{"compound": "Cr4Ti5", "space_group": "P-3m1", "method": "DFT (r2SCAN)", "bulk modulus [GPa]": 98}
{"compound": "VBiO4", "space_group": "Pbcn", "method": "DFT (r2SCAN)", "bulk modulus [GPa]": 89, "observed": "VBiO4 (C2/c): bulk modulus 150 GPa"}
{"compound": "Zr2PbBaO6", "space_group": "Imm2", "method": "DFT (r2SCAN)", "bulk modulus [GPa]": 140}
{"compound": "Ti4RhN3", "space_group": "P63/mmc", "method": "DFT-PBEsol", "bulk modulus [GPa]": 256}
{"compound": "D019 Fe3Ge", "space_group": "P63/mmc", "method": "DFT (r2SCAN)", "bulk modulus [GPa]": 143}
{"compound": "Sc2Te3", "space_group": "R-3c", "method": "r²SCAN+rVV10", "bulk modulus [GPa]": 54}
{"compound": "Al2YSi2", "space_group": "P-3m1", "method": "DFT (r2SCAN)", "bulk modulus [GPa]": 83}
{"compound": "W7Ge", "space_group": "Im-3m", "method": "DFT (r2SCAN)", "bulk modulus [GPa]": 293}
{"compound": "CoFeO(PO4)", "space_group": "Pnma", "method": "r²SCAN+U", "bulk modulus [GPa]": 152}
{"compound": "Fe3Co4Zn", "space_group": "P4/mbm", "method": "DFT (r2SCAN)", "bulk modulus [GPa]": 196}
{"compound": "SnGa3V", "space_group": "R-3m", "method": "DFT (r2SCAN)", "bulk modulus [GPa]": 86}
{"compound": "AgAu6Zn2Al", "space_group": "P21", "method": "r²SCAN+rVV10", "bulk modulus [GPa]": 124}
{"compound": "Be2As2O7", "space_group": "P-1", "method": "DFT-PBEsol", "bulk modulus [GPa]": 181}
{"compound": "Ga2Mn2O5", "space_group": "P63/mmc", "method": "r²SCAN+U", "bulk modulus [GPa]": 164}
{"compound": "NaAsN2", "space_group": "I-42d", "method": "DFT (r2SCAN)", "bulk modulus [GPa]": 102}
{"compound": "Cr22Cd7S40", "space_group": "C2", "method": "DFT (r2SCAN)", "bulk modulus [GPa]": 81}
{"compound": "full-Heusler Co2ScSi", "method": "DFT (r2SCAN)", "bulk modulus [GPa]": 163}
{"compound": "Ga2Co", "space_group": "Fm-3m", "method": "DFT (LDA)", "bulk modulus [GPa]": 143}
{"compound": "RhYGe", "space_group": "Pnma", "method": "r²SCAN+rVV10", "bulk modulus [GPa]": 131}
{"compound": "GdAsO3", "space_group": "Cm", "method": "DFT (r2SCAN)", "bulk modulus [GPa]": 55}
{"compound": "BeWB", "space_group": "Pnma", "method": "DFT (r2SCAN)", "bulk modulus [GPa]": 273}
{"compound": "Ga4Co3Li3", "space_group": "P-3", "method": "DFT (r2SCAN)", "bulk modulus [GPa]": 47}
{"compound": "KCdAs", "space_group": "Pnma", "method": "DFT (r2SCAN)", "bulk modulus [GPa]": 39}
{"compound": "scheelite-type VYO4", "method": "DFT (r2SCAN)", "bulk modulus [GPa]": 155, "observed": "bulk modulus 138 GPa (powder, high-pressure XRD)"}
{"compound": "BiPtRhIrO6", "space_group": "P2/m", "method": "DFT (r2SCAN)", "bulk modulus [GPa]": 221}
{"compound": "CuLuO3", "space_group": "P212121", "method": "r²SCAN+U", "bulk modulus [GPa]": 162}
{"compound": "Sb2B3N3Te2S", "space_group": "P321", "method": "r²SCAN+rVV10", "bulk modulus [GPa]": 58}
{"compound": "Cd2SrO3", "space_group": "Immm", "method": "DFT (r2SCAN)", "bulk modulus [GPa]": 123}
{"compound": "Al2ZnSe4", "space_group": "P-42c", "method": "DFT (r2SCAN)", "bulk modulus [GPa]": 15, "observed": "Al2ZnSe4 (defect chalcopyrite, I-4): bulk modulus 43.7 GPa (second-order Birch-Murnaghan fit, high-pressure X-ray diffraction)"}
{"compound": "Cu3Y2", "space_group": "Cmce", "method": "DFT (r2SCAN)", "bulk modulus [GPa]": 84}
{"compound": "Rh4FeCu3O9", "space_group": "R3m", "method": "r²SCAN+U", "bulk modulus [GPa]": 194}
{"compound": "Si3B22C4", "space_group": "Cm", "method": "DFT (r2SCAN)", "bulk modulus [GPa]": 215}